First-principles data

r²SCAN gives AuAlGa (F-43m) (1 + 1 superlattice) a phonon-limited resistivity at 300 K of 7.3 μΩ cm.
r²SCAN gives TiNbMoRu intermetallic (F-43m, #216) a phonon-limited resistivity at 300 K of 17.2 μΩ cm.
r²SCAN gives cubic hafnium monoboride a phonon-limited resistivity at 300 K of 9.2 μΩ cm.
PBEsol predicts that hcp elemental silver (P6_3/mmc, #194) (+3% [1-100] uniaxial strain, lateral dimensions fixed) has a phonon-limited resistivity at 300 K of 2.2 μΩ cm. Measurements on unstrained Ag (fcc, Fm-3m) find a resistivity of 1.6 μΩ cm (293 K).
PBEsol predicts that Pd2CuAu intermetallic (P3m1, #156) has a phonon-limited resistivity at 300 K of 6.0 μΩ cm.
PBEsol gives Nb2CSn MAX phase a phonon-limited resistivity at 300 K of 14.8 μΩ cm. As measured, Nb2CSn (P63/mmc) has a resistivity of 57.7 μΩ cm (211 MAX phase, 300 K).
PBEsol gives hcp scandium (-4.5% [0001] uniaxial strain, lateral dimensions fixed) a phonon-limited resistivity at 300 K of 33.6 μΩ cm. In the lab, unstrained Sc (hexagonal close packed, P63/mmc) shows a resistivity of 61 μΩ cm (293 K).
PBEsol gives AlMo intermetallic (Cmmm, #65) a phonon-limited resistivity at 300 K of 8.3 μΩ cm.
PBEsol gives SiRuGe (P4/nmm, #129) a phonon-limited resistivity at 300 K of 30.0 μΩ cm.
r²SCAN gives fcc iridium (Fm-3m, #225) a phonon-limited resistivity at 300 K of 4.7 μΩ cm. Experimentally, it has a resistivity of 4.7 μΩ cm (polycrystal, 273 K, handbook value).
r²SCAN predicts that CuPd intermetallic (Pm-3m, #221) (cell parameters taken from BePd) has a phonon-limited resistivity at 300 K of 2.4 μΩ cm.
PBEsol predicts that B2 MgLa (+2% [001] uniaxial strain, lateral dimensions fixed) has a phonon-limited resistivity at 300 K of 43.9 μΩ cm.
r²SCAN predicts that indium(II) telluride-II has a phonon-limited resistivity at 300 K of 24.8 μΩ cm.
PBEsol gives rock-salt LaS (Fm-3m) (-2% biaxial strain in the (001) plane) a phonon-limited resistivity at 300 K of 13.0 μΩ cm. When unstrained LaS (cubic, Fm-3m) is measured, the resistivity is 25 μΩ cm.
PBEsol predicts that TaNbMo2 (Fm-3m) (remark: doubtful) has a phonon-limited resistivity at 300 K of 4.2 μΩ cm.
PBEsol gives B2 RuAl (Pm-3m) (+1.6% uniaxial strain along [110]) a phonon-limited resistivity at 300 K of 7.0 μΩ cm. Experimentally, unstrained RuAl (Pm-3m) has a resistivity of 14.3 μΩ cm (polycrystal, 300 K, van der Pauw).